- Mg3SeTe2 (Imm2): SevenNet-0 (machine-learned potential) (remark: without LO-TO splitting) highest optical phonon frequency at Γ 255 cm⁻¹
- ZrSnS4, sheet, on the lattice of ZrSnSe4: PBE electron affinity χ 6.32 eV
- CsCl-type GaIr (Pm-3m): LDA computed VBM–CBM gap 0.00 eV
- B2 AgMg, under biaxial strain of +3% in the (001) plane, other dimensions fixed: PBE (remark: without LO-TO splitting) highest optical phonon frequency at Γ 173 cm⁻¹
- keatite (silicon dioxide) (P43212): SevenNet-l3i5 (machine-learned potential) formation energy per atom -2.79 eV per atom; vs measured: SiO2 (alpha quartz, P3121): formation enthalpy -910.94 kJ/mol
- sodium yttrium gold chloride Na2YAuCl6 (Fm-3m), external pressure of 6 GPa: GLLB-SC computed VBM–CBM gap 3.95 eV
- silver(I) sulfide (Ag2S) (Cmcm), biaxial ε_∥ = -1%, (001) plane: PBEsol a-axis length 4.620 Å, unit-cell parameter b 6.851 Å, unit-cell parameter c 7.311 Å, crystallographic density D_x 7.113 g/cc, avg. NN distance r_NN 2.415 Å, smallest first-neighbour distance of silver 2.397 Å; vs measured: unstrained Ag2S (acanthite, P21/c): density 7.3 g/cm³ (specific gravity)
- chalcopyrite copper aluminium diselenide: PET-OMAD-S+D3(BJ) (machine-learned potential) volume 20.6 Å3/atom; vs measured: volume 21.54 Å³/atom (diffraction)
- manganese aluminum (MnAl) (Pm-3m): PBE (remark: not the ground state) formation energy per atom -0.11 eV per atom; vs measured: MnAl (phase not stated): formation enthalpy -43.4 kJ/mol
- tungsten molybdenum telluride WMoTe4, atomically thin sheet, isotropic in-plane strain of +1.6%: PBE computed VBM–CBM gap 0.94 eV
- FLaMg2Te3 (P-6m2), biaxial ε_∥ = +0.8%, (0001) plane: PBEsol lowest zone-center optical phonon frequency (negative if imaginary) 64.41 cm⁻¹, one-third of the trace of the high-frequency dielectric tensor 8.682
- niobium phosphide (NbP) (I41md), biaxial ε_∥ = +1%, (001) plane: revPBE volume 16.3 Å3/atom
- magnesium cadmium zinc selenide MgCd2ZnSe4 (R3m), using the MgCd2ZnS4 cell parameters: LAK computed E_g^dir 2.281 eV
- cesium manganese cobalt fluoride Cs3MnCo2F9 (P63/mmc): r2SCAN magnetic moment per atom 0.00 μB per atom
- GeN4SiZn2 (Pc), biaxial ε_∥ = +2%, (001) plane: mBJ reciprocal of the direction-averaged inverse hole effective mass 1.253 m₀
- TiSi (Cmmm), +2.25% biaxial strain in the (001) plane: r2SCAN lowest zone-center optical phonon frequency (negative if imaginary) 139.8 cm⁻¹